C4 Mo1 Ti2 V1 (space group R3̄m, no. 166)
functional: DFT (r2SCAN)
magnetization M: 0.00 μ_B/atom

As6 Mg2 S1 Si3 Zn2 (space group P1, no. 1)
functional: r2SCANh
magnetization M: 0.00 μ_B/atom

As1 B1 Hf2 (space group P6₃/mmc, no. 194)
functional: DFT (r2SCAN)
magnetization M: 0.00 μ_B/atom

Nd1 O6 Sb1 Ti1 (space group P312, no. 149)
functional: r2SCANh
remark: 4f moments left out
magnetization M: 0.00 μ_B/atom

Mg1 S4 Tl2 (space group Fd3̄m, no. 227)
functional: r2SCAN+rVV10
magnetization M: 0.00 μ_B/atom

Al10 C10 Ca4 Mg1 (space group C2/m, no. 12)
functional: DFT (r2SCAN)
magnetization M: 0.00 μ_B/atom

B4 F2 Mg3 (space group P3̄m1, no. 164)
functional: vdW-DF3-opt2
magnetization M: 0.00 μ_B/atom

Mg11 Ni1 O12 (space group P4/mmm, no. 123)
functional: r2SCAN+U
magnetization M: 0.00 μ_B/atom

RbGaTe2 (space group C2/c)
functional: r2SCAN+rVV10
magnetization M: 0.00 μ_B/atom

Ge1 H2 K2 (space group P2₁/m, no. 11)
functional: DFT (r2SCAN)
magnetization M: 0.00 μ_B/atom

Ge2 Pt1 S1 (space group P2₁/c, no. 14)
functional: DFT (r2SCAN)
magnetization M: 0.00 μ_B/atom

Sr9Pb3Cu6Sn6Sb2Se32 (space group R3)
functional: DFT (r2SCAN)
magnetization M: 0.00 μ_B/atom

Cu2 O1 (space group Fd3̄m, no. 227)
functional: r2SCAN+U
magnetization M: 0.00 μ_B/atom

Ba4 Bi2 O12 Ta1 Y1 (space group Cm, no. 8)
functional: DFT (r2SCAN)
magnetization M: 0.00 μ_B/atom

PbNi2V2O8 (space group I41cd)
functional: r2SCAN+U
magnetization M: 0.00 μ_B/atom

Fe8Co7Cu (space group Pm-3m)
functional: DFT (r2SCAN)
magnetization M: 2.30 μ_B/atom

P1 Pt1 S1 (space group Pbcn, no. 60)
functional: DFT (r2SCAN)
magnetization M: 0.00 μ_B/atom

B6 Pb1 (space group Pm3̄m, no. 221)
functional: DFT (r2SCAN)
magnetization M: 0.00 μ_B/atom

Be1 P4 Zn1 (space group C222₁, no. 20)
functional: r2SCANh
magnetization M: 0.00 μ_B/atom

Au1 Bi8 Hf4 Rh9 Sn2 Zr6 (space group P4̄, no. 81)
functional: DFT (r2SCAN)
magnetization M: 0.00 μ_B/atom

Bi4 Nb13 O13 Ta6 (space group P4mm, no. 99)
functional: DFT (r2SCAN)
remark: the magnetic order is undecided
magnetization M: 0.02 μ_B/atom

Y3Ni2B2N3 (space group I4/mmm)
functional: DFT (r2SCAN)
magnetization M: 0.00 μ_B/atom

Sc2O (space group P42/mnm)
functional: DFT (r2SCAN)
magnetization M: 0.00 μ_B/atom

Li2 O3 Ti1 (space group C2/c, no. 15)
functional: r2SCAN+U
magnetization M: 0.00 μ_B/atom

Ir1 Sc1 Te1 (space group F4̄3m, no. 216)
functional: DFT (r2SCAN)
magnetization M: 0.00 μ_B/atom

ordered Ba₀.₅Ca₀.₅In₂AsP (space group P3̄m1, no. 164)
functional: r2SCAN+rVV10
magnetization M: 0.00 μ_B/atom

Os2 Ru1 Zr6 (space group I4/mcm, no. 140)
functional: DFT (r2SCAN)
magnetization M: 0.00 μ_B/atom

ordered Nb₃In₀.₅Al₀.₅ (space group Pm3̄, no. 200)
functional: DFT (r2SCAN)
magnetization M: 0.00 μ_B/atom

K1 O2 Sm1 (space group R3̄m, no. 166)
functional: r2SCAN+rVV10
remark: 4f moments left out
magnetization M: 0.00 μ_B/atom

Zn3GaAl4 (space group R3m)
functional: DFT (r2SCAN)
magnetization M: 0.00 μ_B/atom

O16 Pd1 Po7 (space group P1, no. 1)
functional: DFT (r2SCAN)
magnetization M: 0.00 μ_B/atom

Fe1 Ni2 (space group P4/mmm, no. 123)
functional: DFT (r2SCAN)
magnetization M: 1.47 μ_B/atom
measured: Fe1 Ni2 (alloy, Fm-3m): saturation moment per atom 1.444 μB (2 K, SQUID)